Calculated properties

When tetragonal perovskite HfSrO₃ (+3% (001) biaxial strain, out-of-plane dimension fixed) is calculated with r2SCAN (remark: without LO-TO splitting), the highest optical phonon frequency at Γ is 790 cm^-1.

We ran vdW-DF2 on trigonal GaLiSbH [P3m1, trigonal] and found that its formation energy per atom is -0.20 eV/atom.

We ran HSE06 on orthorhombic CuBiO₄ [Cmmm, orthorhombic] ((001) biaxial strain, ε = +0.5%) and found that its density of states within about 0.2 eV of the Fermi energy is 0.219 states/eV per atom, its E_strain is 0.483 meV/atom and its half-trace of the in-plane stress tensor (compression negative) is 1.302 GPa.

When cubic PdIrBa₂O₆ [Fm3̄m, cubic] is calculated with r2SCAN (remark: not the ground state), the density is 7.987 g/cm³, the ⟨dNN⟩ is 2.156 Å, the lattice parameter along the a axis is 8.226 Å and the average Pd-site bond length (6 nearest neighbors) is 2.175 Å.

We ran LDA on cubic NiMoTi₂ [Fm3̄m, cubic] and found that its density of states within about 0.2 eV of the Fermi energy is 0.536 states/eV per atom and its average vF is 3.540 10⁵ m/s.

We ran r2SCAN on tetragonal Ga₄Ti₂Zr [I4/mmm, tetragonal] and found that its cell volume per atom is 16.5 Å³/atom.

When Ta2TiVSi4 [Pmm2] is calculated with r²SCAN+SOC, the density of states within about 0.2 eV of the Fermi energy is 0.426 states/eV per atom.

When tetragonal In₂Rh [P4/mmm, tetragonal] is calculated with PET-OMat-S (machine-learned potential), the G_Hill is 34.76 GPa, the Young's modulus (Voigt–Reuss–Hill average) is 91.82 GPa, the elastic stiffness constant C11 is 146.3 GPa, the elastic stiffness constant C12 is 30.91 GPa, the elastic stiffness constant C13 is 66.90 GPa and the elastic stiffness constant C33 is 154.3 GPa.

We ran MACE-MPA-0 (machine-learned potential) on tetragonal Sr₂Sb [I4/mmm, tetragonal] and found that its cell volume per atom is 37.8 Å³/atom. Experiment gives it a volume of 36.29 Å³/atom (diffraction).

When hexagonal SnGaRh₆Ca₂Ge₂ [P6̄m2, hexagonal] is calculated with r2SCAN, the density of states within about 0.4 eV of the Fermi energy is 0.448 states/eV per atom and the largest normal-mode wavenumber at the simulation cell's Brillouin-zone center is 325.3 cm^-1.

When monoclinic PdK₂O₃ [C2/m, monoclinic] is calculated with r²SCAN+D3(BJ)-ATM (remark: without LO-TO splitting), the highest optical phonon frequency at Γ is 524 cm^-1.

When rhombohedral RhSrF₆ [R3̄, rhombohedral] is calculated with PBEsol, the formation energy per atom is -2.44 eV/atom.

We ran PET-MAD-S 1.6 (machine-learned potential) on trigonal KSi [P3m1, trigonal] (remark: doubtful: it includes the strain energy of another functional's geometry) and found that its formation energy per atom is 0.02 eV/atom.

We ran SCAN+rVV10 on tetragonal NbS [I4₁md, tetragonal] and found that its cell volume per atom is 15.4 Å³/atom. When NbS (P-6m2) is measured, the volume is 15.55 Å³/atom (diffraction).

We ran G0W0+BSE on RbCsBr2 [R-3m] and found that its Eb (lowest direct exciton) is 1.025 eV, its spectral position of the lowest-energy bright exciton is 5.998 eV and its n(589 nm) with excitonic effects is 1.641.

We ran HSE06 on orthorhombic Hf₂PbCaO₆ [Imm2, orthorhombic] and found that its computed smallest valence-to-conduction band gap at the same k-point is 4.662 eV.

We ran r²SCAN+D3(BJ) on trigonal Zr₄HfS₃Se₇ [P3m1, trigonal] and found that its effective mass of electrons is 0.58 m0.

When half-Heusler IrTiAs is calculated with r2SCAN, the cell volume per atom is 17.2 Å³/atom.

We ran MS-PBEl on monoclinic ZrSnSi₂O₇ [C2, monoclinic] and found that its formation energy per atom is -2.59 eV/atom.

We ran vdW-DF on trigonal Mg₅SrSb₄ [P3̄m1, trigonal] and found that its cell volume per atom is 30.0 Å³/atom.

We ran r2SCAN on half-Heusler ScAuSn [F-43m] and found that its cell volume per atom is 22.6 Å³/atom. When it is measured, the volume is 22.04 Å³/atom (diffraction).

We ran PET-OMAD-S (machine-learned potential) on ScPd2In2 [P-3m1] and found that its bulk modulus K is 103 GPa.

When Sc6BiAs2Se3 [C2/m] is calculated with WC, the computed bandgap energy is 0.00 eV.

When MoAgNi2 [Pmm2] is calculated with PBEsol, the νH is 0.404, the longitudinal sound velocity vl (polycrystalline) is 5.153 km s⁻¹, the transverse acoustic velocity vT in polycrystalline form is 2.066 km s⁻¹ and the Debye temperature from elastic constants is 296.2 K.

We ran r2SCAN on monoclinic NbYO₄ [C2/m, monoclinic] and found that its cell volume per atom is 15.3 Å³/atom. In the lab, NbYO4 (C2/c) shows a volume of 12.36 Å³/atom (diffraction).

We ran r²SCAN+SOC on KTlH2I4 [I422] and found that its cell volume per atom is 34.2 Å³/atom.

When TaAl2Cu [P4/mmm] is calculated with HSE06, the computed bandgap energy is 0.00 eV.

When cubic AlCr₆Ge [Pm3̄, cubic] is calculated with HSE06, the minimum optical phonon frequency ω_min at the Γ point (imaginary modes negative) is 159.5 cm^-1.

We ran PET-OMAD-S (machine-learned potential) on monoclinic AgCsAsCl₆ [C2, monoclinic] (uniaxial [001] strain of +1%, laterally clamped) and found that its minimum optical phonon frequency ω_min at the Γ point (imaginary modes negative) is 29.23 cm^-1.

We ran DD-r²SCANH on Mg5CdZn2O8 [P4/mmm] (at 10 GPa) and found that its computed bandgap energy is 3.88 eV.

When orthorhombic Mo₆Ta₂TiZr [Amm2, orthorhombic] is calculated with PBEsol (remark: without LO-TO splitting), the highest optical phonon frequency at Γ is 281 cm^-1.

When tetragonal Ag₂CuSc [P4mm, tetragonal] is calculated with r²SCAN+SOC, the formation energy per atom is -0.13 eV/atom.